Calculated properties

Zr₃SnSi₄S₂O₁₄ (space group Pm) | MACE-MPA-0 (machine-learned potential) | formation energy -2.6 eV per atom
ZrNiAl-type YPdAl | revPBE (remark: doubtful: it includes the strain energy of another functional's geometry) | formation energy -0.9 eV per atom
ordered Cs₂.₅Rb₀.₅AuGe₄ (space group Pm) | LDA | formation energy -0.4 eV per atom
beta-HfNI | SevenNet-0+D3(BJ) (machine-learned potential) | formation energy -1.7 eV per atom
ZrTa₃C₄ (space group P2₁/m) | r2SCAN | formation energy -0.8 eV per atom
PtCdAl₂ (space group P3̄m1) | PET-OMAD-S (machine-learned potential) | formation energy -0.4 eV per atom
B2 NiAl (space group Pm-3m) | SevenNet-l3i5 (machine-learned potential) | formation energy -0.7 eV per atom; vs experiment: formation enthalpy -28.3 kcal/mol, or -0.614 eV/atom (CsCl type, 298 K)
Ta₂TiC₃ (space group P3̄m1) | PET-OMat-S (machine-learned potential) | formation energy -0.8 eV per atom
GaSc2InO6 (space group R3) | MACE-MPA-0 (machine-learned potential) | formation energy -2.7 eV per atom
BaSnS₂ (space group P2₁/c) | AM05 (remark: doubtful: it includes the strain energy of another functional's geometry) | formation energy -1.4 eV per atom
ordered Mg₀.₅Cd₀.₅Al₂O₄ (space group F4̄3m) | PBEsol | formation energy -2.8 eV per atom
HfMoN₂ (space group P6̄m2) | PBE (remark: doubtful: it includes the strain energy of another functional's geometry) | formation energy -1.0 eV per atom
ordered SrZr₀.₅Ti₀.₅O₃ (space group Fm3̄m) | r2SCAN | formation energy -3.5 eV per atom
ordered Ta₀.₅Nb₀.₅Se₀.₇₅S₀.₂₅Te, free-standing 2D crystal | PET-OMAD-S (machine-learned potential) | formation energy -0.7 eV per atom
FeB-type TiSi | PBEsol | formation energy -0.9 eV per atom; vs experiment: formation enthalpy -39.2 kcal/mol (orthorhombic)
ScTaGa2As2 (space group F222) | PBEsol | formation energy -0.5 eV per atom
TaRuO4 (space group Cmmm) | SevenNet-0 (machine-learned potential) | formation energy -2.0 eV per atom
ordered Mg₀.₅Zn₁.₅SnO₄ (space group R3̄m) | r2SCAN+D3(BJ)-ATM | formation energy -1.9 eV per atom
GeSiN2O (space group P21) | r2SCAN+D3(BJ) (remark: doubtful: it includes the strain energy of another functional's geometry) | formation energy -1.2 eV per atom
γ-InSe (space group R3m) | SevenNet-l3i5 (machine-learned potential) (remark: doubtful: it includes the strain energy of another functional's geometry) | formation energy -0.5 eV per atom; vs experiment: formation enthalpy -118 kJ/mol (at 298 K)
AlGa₂As₃ (space group P3m1) | LDA (remark: doubtful: it includes the strain energy of another functional's geometry) | formation energy -0.4 eV per atom
ordered Sn₀.₅Ge₀.₅O₂ (space group Immm) | PBE | formation energy -1.6 eV per atom
GaTaTe4 (space group P2/m) | LDA (remark: doubtful: it includes the strain energy of another functional's geometry) | formation energy -0.2 eV per atom
ScTaMo₄ (space group F4̄3m) | SevenNet-l3i5 (machine-learned potential) | formation energy -0.1 eV per atom